[PBEsol] Mo6Ta5Nb (space group Immm, #71), at 3 GPa: density of states within about 0.4 eV of the Fermi level = 0.694 states/eV per atom
[r2SCAN+SOC] pyrite-type PbO2: volume = 12.8 Å³ per atom; vs experiment: PbO2 (P42/mnm): volume 13.87 Å³/atom (diffraction)
[LDA] Al8Cu2Ni2W3Ru (space group Fmmm, #69) (remark: doubtful: it includes the strain energy of another functional's geometry): formation energy = -0.21 eV per atom
[LDA (VWN)] CdMnS2 (space group P-4m2, #115), on the lattice of MnCoS2: density of states within about 0.2 eV of the Fermi level = 0.903 states/eV per atom, mean Fermi velocity = 2.304 10⁵ m/s, spin polarisation near the Fermi level = -30.25 %, largest spin moment on one atom = 3.055 μB
[PET-OMat-S (machine-learned potential)] In4Rh2YLa (space group C2/m, #12): volume = 22.9 Å³ per atom
[HSE06] AgCu2Bi4 (space group R-3m), at 3 GPa: density of states within about 0.2 eV of the Fermi level = 0.375 states/eV per atom
[HSE06] chalcopyrite SnZnP2, +1% biaxial strain in the (001) plane: onset of strong absorption (10 per μm) = 2.639 eV, reflectance at 589 nm = 29.59 %, refractive index at 589 nm = 3.380, extinction coefficient at 589 nm = 0.139, refractive index at 193 nm = 1.914, extinction coefficient at 193 nm = 2.725
[PBEsol] Au6NiPd (space group I4/mmm, #139), -1% biaxial strain in the (001) plane: density of states within about 0.2 eV of the Fermi level = 0.511 states/eV per atom, energy relative to the unstrained cell = 1.040 meV/atom, mean in-plane stress, positive in tension = -0.788 GPa
[r2SCAN] Rh2FeHf3 (space group P4/mmm, #123), +2.4% biaxial strain in the (001) plane: magnetic moment = 0.15 μB per atom
[PBEsol] Cs2AgAuS2 (space group P-6m2), P-6m2 order with 50% unlike pairs: formation energy = -0.65 eV per atom
[HSE06] SrCu2O3 (space group Pmmn), at 20 GPa: computed band gap = 0.00 eV
[WC] ZnTe (space group P6422, #181): electron effective mass = 0.06 electron masses; vs experiment: ZnTe (F-43m): electron mass 0.12 m_e (weighted average over directions)
[r2SCAN] In5Ni (space group P4/mmm, #123): volume = 22.6 Å³ per atom
[r2SCAN] Zn2TaTi3C2 (space group P3m1, #156): bulk modulus = 144 GPa
[rev-vdW-DF2] HfSbTe4 (space group C2/m, #12), C2/m order with 67% unlike pairs: volume = 31.4 Å³ per atom
[HSE06+BSE] RbMgCrBr6 (space group P312): binding energy of the lowest direct exciton = 2.876 eV, energy of the lowest bright exciton = 2.117 eV
[LAK] Hf2PbC (space group P63/mmc) (remark: doubtful: it includes the strain energy of another functional's geometry): formation energy = -0.60 eV per atom
[PET-OMAD-S (machine-learned potential)] Ga2BaSe2Te2 (space group Cccm, #66) (remark: without LO-TO splitting): highest zone-center phonon = 253 cm⁻¹
[PBEsol] YSc3Sb3Te (space group Immm), Immm order with 42% unlike pairs: formation energy = -1.10 eV per atom
[r2SCAN] NbCuO3 (space group C2/m, #12), +1.5% uniaxial strain along [001]: lattice constant a = 9.520 Å, lattice constant b = 8.521 Å, lattice constant c = 6.850 Å, density = 4.888 g/cm³, mean distance to the nearest neighbour = 1.844 Å, shortest distance from Cu to its first shell of neighbours = 1.800 Å; vs experiment: NbCuO3 (C2/m): a = 9.499, b = 8.439, c = 6.768 Å (powder X-ray diffraction, on the paper's own axes)
[LDA] InS (space group Pnnm, #58), +3.38% shear strain between [010] and [100] (remark: doubtful: it relaxed to a cell whose proportions differ from the given one's by over 8%): onset of strong absorption (10 per μm) = 1.775 eV, reflectance at 589 nm = 36.66 %, refractive index at 589 nm = 3.988, extinction coefficient at 589 nm = 0.551, refractive index at 193 nm = 1.786, extinction coefficient at 193 nm = 2.198
[DD-r2SCANH] C2H6N10S2 (space group P-1, #2): computed smallest direct gap = 4.669 eV
[r2SCAN] YCa3 (space group Cmmm, #65), at 8 GPa: volume = 30.7 Å³ per atom
[r2SCAN] RhPbF6 (space group R-3m, #166), on the lattice of BaRhF6: computed band gap = 0.00 eV